PBEsol run on Co4Zn (#87), spiral order, spins rotating in 120° steps (remark: doubtful) finished: largest local spin magnetic moment μ_spin = 0.390 μB, total energy relative to the calculation initialised with parallel magnetic moments = 139.3 meV per Co atom
PBEsol run on AgTlCoCl4 (#82), moments aligned ↑↑↓ finished: largest local spin magnetic moment μ_spin = 2.374 μB, total energy relative to the calculation initialised with parallel magnetic moments = 2.380 meV per Co atom
r²SCAN+rVV10 run on α-NiMoO4, ε_biax = +0.8% in the (100) plane finished: largest local spin magnetic moment μ_spin = 1.658 μB, E_strain = 1.069 meV/atom, half-trace of the in-plane stress tensor (compression negative) = 1.795 GPa [observed: unstrained NiMoO4 (C2/m): ordered moment 1.45 μB (for Ni, 1.5 K, neutron powder diffraction)]
r2SCAN run on Rb3MnO4 (I-42m) finished: largest local spin magnetic moment μ_spin = 1.699 μB
mTASK run on MnNiTe2O8 (#164), constrained to the MnNiSe2O8 lattice finished: largest local spin magnetic moment μ_spin = 4.690 μB
rev-vdW-DF2 run on Cr2SSe2 (#166) finished: largest local spin magnetic moment μ_spin = 2.942 μB
PBEsol run on Cs3TiF6 (I4/mmm) finished: largest local spin magnetic moment μ_spin = 0.886 μB
r2SCAN run on CuV3O8 (C2/m), +0.5% biaxial strain in the (010) plane (remark: doubtful) finished: largest local spin magnetic moment μ_spin = 0.741 μB, E_strain = 0.206 meV/atom, half-trace of the in-plane stress tensor (compression negative) = 0.531 GPa, density of electronic states g(E) within roughly 0.4 eV on either side of the Fermi level = 0.269 states/eV per atom, spin polarization ratio near the Fermi energy = 25.09 %
r2SCAN run on GdLu5N6 (C2/m) finished: largest local spin magnetic moment μ_spin = 6.937 μB
B1WC run on Li3CeSb2 (#164), +3.6% shear deformation between [11-20] and [1-100] finished: largest local spin magnetic moment μ_spin = 0.986 μB
PBEsol+U run on CrVO4-type PVO4 (#63), parallel spins finished: largest local spin magnetic moment μ_spin = 1.915 μB [observed: PVO4 (Cmcm): ordered moment 0.8 μB (for V, at 2 K, by neutron diffraction, on a powder)]
PBEsol+SOC run on CsRbMgCrH6 (#156), FM state finished: largest local spin magnetic moment μ_spin = 1.917 μB, magnitude of the largest atomic orbital magnetic moment = 0.005 μB
revPBE0 run on CuGe2O5 (#2) finished: largest local spin magnetic moment μ_spin = 0.763 μB
HSE06 run on Sr2NiTaO6 (Fm-3m), spins ferromagnetic finished: largest local spin magnetic moment μ_spin = 1.210 μB
rev-vdW-DF2 run on MnRhCl6 (#5), parallel spins finished: largest local spin magnetic moment μ_spin = 3.650 μB
DD-r²SCANH run on RbCrS2O8 (#147), constrained to the KCrS2O8 lattice finished: largest local spin magnetic moment μ_spin = 2.880 μB
r2SCAN run on Ho2CN2O2 (#164), at 20 GPa finished: largest local spin magnetic moment μ_spin = 3.899 μB
r²SCANh run on SrNiSb2O6 (#146) finished: largest local spin magnetic moment μ_spin = 1.702 μB
HSE06 run on NiB2O4 (#15), parallel spins finished: largest local spin magnetic moment μ_spin = 1.736 μB
HSE06 run on Eu2H3Cl (#164) finished: largest local spin magnetic moment μ_spin = 6.713 μB
HSE06 run on Sr2NiF6 (#164) finished: largest local spin magnetic moment μ_spin = 1.788 μB
PBEsol+SOC run on BaPuO3 (#221) finished: largest local spin magnetic moment μ_spin = 3.697 μB, magnitude of the largest atomic orbital magnetic moment = 1.952 μB
vdW-DF-C09 run on ordered CrSCl0.5I0.5 (#25) finished: largest local spin magnetic moment μ_spin = 2.886 μB
PBEsol run on Na3Mn2BiO6 (#12), at 5 GPa finished: largest local spin magnetic moment μ_spin = 3.441 μB